When face-centered cubic cobalt is calculated with WC, the mean density of states in a window of roughly ±0.2 eV centred on E<sub>F</sub> is 1.191 states/eV per atom, the Fermi-surface average of v<sub>F</sub> is 3.699 10⁵ m/s, the spin polarization near the Fermi level is -73.59 % and the max. atomic spin moment m<sub>s</sub> is 1.708 μB. In the lab, Co (cubic close-packed (fcc), nanocrystalline, Fm-3m) shows an ordered moment of 1.8 μB (film, 21.6 nm, for Co, 300 K, SQUID magnetometry).
When NbWO5 (I4mm) (at 4.5 GPa) is calculated with PBEsol, the lattice parameter a is 5.227 angstrom, the lattice constant c is 9.086 angstrom, the ρ<sub>calc</sub> is 4.773 g/cm³, the mean NN distance is 1.857 angstrom, the shortest Nb–neighbor distance in the first coordination shell is 1.874 angstrom and the longest Nb bond length in the first coordination shell is 1.921 angstrom.
We ran r²SCAN on gamma-TiAl (P4/mmm) and found that its v<sub>t</sub> (polycrystal) is 4.481 km/s and its Θ<sub>D</sub> (elastic) is 586.1 K.
We ran PET-OMat-S (machine-learned potential) on Ga<sub>3</sub>AlN<sub>2</sub>P<sub>2</sub> (No. 156) (+1% biaxial strain in the (11-20) plane) and found that its strain energy is 2.140 meV atom⁻¹ and its mean in-plane stress (negative in compression) is 2.066 GPa.